DFT results

crystal, symmetry, case, measured, functional, remark, result
CuYMgAsP, "Cm, no. 8", -, -, MACE-MPA-0 (machine-learned potential), -, shear modulus (Hill average) 38.73 GPa; Young's modulus (Hill average) 97.01 GPa; highest zone-centre vibration of the computed cell 330.7 cm⁻¹; energy of mixing from MgYCuP2 and MgYCuAs2 in the P3m1 structure -0.487 meV/atom; Poisson's ratio (Hill average) 0.253; longitudinal speed of sound in a polycrystal 4.995 km/s
CaTlSbBr6, P312, -, -, DFT-HSE06, -, theoretical band gap 3.27 eV
Bi4SnS7, "P-3m1, no. 164", -, -, vdW-DF-cx, -, volume 25.3 Å³/atom
GePtO4, "Cmmm, no. 65", on the lattice of SnPtO4, -, DFT-PBEsol, -, density of states within about 0.2 eV of the Fermi level 0.149 states/eV per atom
Bi2Na3SbTe6, "C2/m, no. 12", -, -, DFT-r2SCAN, -, mean electronic relative permittivity 12.49; long-wavelength refractive index (mean over directions) 3.534
Sn4Cu, "Ccce, no. 68", -, -, DFT-r2SCAN, -, volume 24.0 Å³/atom
In2CaSe4, "Fd-3m, no. 227", -, -, DFT-r2SCAN, -, lowest optical phonon at the zone centre (negative if imaginary) 44.47 cm⁻¹; mean lattice thermal conductivity at 300 K 1.709 W/(m K); mean lattice thermal conductivity at 300 K with a single isotope of each element 1.712 W/(m K)
yttrium dialuminide, "P6/mmm, no. 191", -, -, DFT-r2SCAN, doubtful, density of states within about 0.2 eV of the Fermi level 0.365 states/eV per atom
Cd2PbSeTe2, "Cm, no. 8", -0.75% uniaxial strain along [010], -, DFT-r2SCAN, -, lowest optical phonon at the zone centre (negative if imaginary) 22.33 cm⁻¹; mean electronic relative permittivity 7.471; long-wavelength refractive index (mean over directions) 2.733
ReSTe, "F-43m, no. 216", -, "a = 10.044 Å (296 K, diffraction)", DFT-r2SCAN, -, lattice constant a 10.13 Å; density 8.827 g/cm³; mean distance to the nearest neighbour 2.494 Å; mean distance from Te to its 3 nearest neighbours 2.820 Å
Y3As2Bi, "P-3m1, no. 164", -, -, DFT-PBEsol, -, bulk modulus 75 GPa
WSCl4, P-1, -, -, HSE06+D3(BJ), -, lowest optical phonon at the zone centre (negative if imaginary) 43.58 cm⁻¹